With PBEsol, we obtain for Al4NiRhRu2 (space group No. 25) (ε_[100] = -1%, uniaxial) an atomic volume of 12.8 Å3/atom.
Calculations on PtB (space group I4/mmm) with BEEF-vdW yield an atomic volume of 14.0 Å3/atom. As measured, PtB (P63/mmc) has a volume of 9.91 Å³/atom (diffraction).
With AM05, we obtain for GaIn3As4 (space group No. 115) (remark: without LO-TO splitting) a maximum zone-center phonon frequency (no LO-TO splitting) of 239 1/cm.
Calculations on beta-arsenic tritelluride (+1.6% biaxial strain parallel to (0001), zero out-of-plane strain) with HISS yield a computed bandgap energy of 0.58 eV. As measured, unstrained As2Te3 (monoclinic, C2/m) has a band gap of 1.0 eV (0 K).
With rSCAN, we obtain for zinc-blende beryllium sulphide (space group No. 216) an atomic volume of 14.3 Å3/atom.
With PBEsol, we obtain for HgK2Cl4 (space group No. 12) a shear modulus (VRH average) of 8.36 GPa, an E_VRH of 21.90 GPa, a νH of 0.310, a polycrystalline longitudinal sound velocity of 2.944 km/s, an aggregate shear-wave velocity VS of 1.545 km/s and a Debye temperature derived from elastic moduli of 168.4 K.
Calculations on AlCr3 (space group No. 225) with PBEsol (remark: doubtful; without LO-TO splitting) yield a maximum zone-center phonon frequency (no LO-TO splitting) of 384 1/cm.
With HSE06+BSE, we obtain for InMgBr2Cl (space group No. 123) (ε_[110] = +2%, uniaxial) a refractive index n at 589 nm with electron-hole interaction of 2.424.
Calculations on Cu2AgPt (space group No. 225) with PBEsol yield an atomic volume of 13.5 Å3/atom.
With r2SCAN, we obtain for β-silicon nitride (biaxial ε∥ = +1%, (0001) plane) a lattice strain perpendicular to the (0001) planes of -0.374 %.
With PBEsol, we obtain for α-bismuth (biaxial ε∥ = +0.8%, (11-20) plane) a computed bandgap energy of 0.00 eV. In the lab, unstrained Bi (R-3m) shows a smallest direct gap of 0.01 eV (semimetal, gap at L point, approximate).
Calculations on Sn2BeMgAs4 (space group No. 82) with PET-OMAD-S (machine-learned potential) yield an elastic modulus C44 of 34.30 GPa, a νH of 0.295, a polycrystalline longitudinal sound velocity of 4.334 km/s, an aggregate shear-wave velocity VS of 2.338 km/s and a Debye temperature derived from elastic moduli of 267.3 K.